{"compound": "Mo3V2Hf", "space_group": "Cmmm", "method": "hybrid DFT (HSE06)", "theoretical band gap [eV]": 0.00}
{"compound": "WYMgCaO6", "space_group": "Cm", "method": "vdW-DF-C09", "electronic DOS in a window of about ±0.2 eV centered on the Fermi energy [states/eV per atom]": 0.500}
{"compound": "InYSi2O7", "space_group": "C2", "method": "DFT (PBEsol)", "mean clamped-ion dielectric constant": 3.405, "mean long-wavelength refractive index": 1.845}
{"compound": "ScI3", "space_group": "R-3", "method": "r2SCAN+D3(BJ)", "remark": "without LO-TO splitting", "highest phonon wavenumber at q = 0 (without LO–TO splitting) [cm⁻¹]": 256}
{"compound": "ordered Sr0.5Ca0.5Br", "space_group": "R-3m", "system": "+3% uniaxial deformation along [1-100], cell otherwise fixed", "method": "DFT (r2SCAN)", "electronic DOS in a window of about ±0.2 eV centered on the Fermi energy [states/eV per atom]": 0.569, "mean Fermi speed [10⁵ m/s]": 3.149, "E(ε) − E(0) [meV per atom]": 2.185, "uniaxial stress (+ tensile, − compressive) [GPa]": 0.539}
{"compound": "cesium hexafluorobromate(V)", "space_group": "R-3m", "measured": "CsBrF6 (R-3): volume = 17.48 Å³/atom (diffraction)", "method": "mBEEF", "mean atomic volume [Å³ per atom]": 18.7}
{"compound": "LiNbO3-type zinc metatitanate", "space_group": "R3c", "system": "-1.5% isotropic strain within the (0001) plane", "measured": "unstrained ZnTiO3 (LiNbO3 type, R3c): a = 5.095, c = 13.718 Å; unstrained ZnTiO3 (R-3): density = 5.16 g/cm³", "method": "DFT (r2SCAN)", "a [Å]": 5.007, "c-axis length [Å]": 13.94, "density [g cm⁻³]": 5.307, "⟨dNN⟩ [Å]": 1.878, "minimum first-shell distance around Ti [Å]": 1.850, "maximum distance from Ti to its first-shell neighbors [Å]": 1.850}
{"compound": "SnZrTiWS8", "space_group": "P-1", "method": "hybrid DFT (HSE06)", "remark": "doubtful: the cell and its end members may not have kept one structure", "formation energy referenced to the C2/m phases of WTiSn2S8 and WTiZr2S8 [meV per atom]": -5.031}
{"compound": "PdAu2Cu9", "space_group": "P-3m1", "method": "MACE-MPA-0 (machine-learned potential)", "K0 [GPa]": 138}
{"compound": "Pb2Mg2STe2Se", "space_group": "Amm2", "method": "hybrid DFT (HSE06)", "theoretical smallest valence-to-conduction band gap at the same k-point [eV]": 1.186, "harmonic average of the effective mass of holes over crystal directions [mₑ]": 0.175}
{"compound": "vanadium(IV) telluride", "space_group": "P-3m1", "measured": "VTe2 (C2/m): volume = 24.47 Å³/atom (diffraction)", "method": "DFT (LDA)", "remark": "doubtful", "mean atomic volume [Å³ per atom]": 22.9}
{"compound": "NbBaSbO6", "space_group": "Cm", "method": "MACE-MPA-0+D3(BJ) (machine-learned potential)", "K0 [GPa]": 77}
{"compound": "anti-Ruddlesden–Popper Bi2Ca4O", "method": "DFT (PBEsol)", "remark": "without LO-TO splitting", "highest phonon wavenumber at q = 0 (without LO–TO splitting) [cm⁻¹]": 318}
{"compound": "Ga8P7As", "space_group": "R3m", "system": "on the lattice of Al8P7As", "method": "hybrid DFT (HSE06)", "theoretical band gap [eV]": 2.05}
{"compound": "ordered AlSb0.25As0.75", "space_group": "P2_1", "method": "DFT (r2SCAN)", "wavenumber of the lowest-lying optical phonon at the Brillouin zone centre (negative if imaginary) [cm⁻¹]": 81.67}
{"compound": "NbTaAsSb", "space_group": "Pmm2", "method": "DFT (r2SCAN)", "density [g cm⁻³]": 10.09, "⟨dNN⟩ [Å]": 2.680, "a [Å]": 3.564, "unit-cell edge length b [Å]": 3.573, "c-axis length [Å]": 12.16, "⟨dNN⟩ (Sb site, 6-fold coordination) [Å]": 2.770}
{"compound": "ZnInZr2", "space_group": "P4/mmm", "method": "SG4", "remark": "without LO-TO splitting", "highest phonon wavenumber at q = 0 (without LO–TO splitting) [cm⁻¹]": 203}
{"compound": "ZnHg2Mg2S5", "space_group": "R3m", "method": "HLE17", "harmonic average of the effective mass of holes over crystal directions [mₑ]": 0.550}
{"compound": "Ag3NaBr3I", "space_group": "P4/mmm", "method": "DFT (r2SCAN)", "electron effective mass [mₑ]": 0.23}
{"compound": "WTi2C3", "space_group": "Cm", "method": "hybrid DFT (HSE06)", "electronic DOS in a window of about ±0.2 eV centered on the Fermi energy [states/eV per atom]": 0.181}
{"compound": "AlGa4P4Sb", "space_group": "Imm2", "system": "-3% isotropic strain within the (001) plane", "method": "MACE-MPA-0 (machine-learned potential)", "wavenumber of the lowest-lying optical phonon at the Brillouin zone centre (negative if imaginary) [cm⁻¹]": 62.75}
{"compound": "Ni2PdMoGe2", "space_group": "P4mm", "system": "-1% [001] uniaxial strain", "method": "AM05", "electronic DOS in a window of about ±0.2 eV centered on the Fermi energy [states/eV per atom]": 0.850}
{"compound": "Be2BaPAs", "space_group": "I4mm", "method": "DFT (r2SCAN)", "wavenumber of the lowest-lying optical phonon at the Brillouin zone centre (negative if imaginary) [cm⁻¹]": 86.13}
{"compound": "SrPdO3", "space_group": "P63mc", "method": "DFT (LDA)", "electron effective mass [mₑ]": 1.70}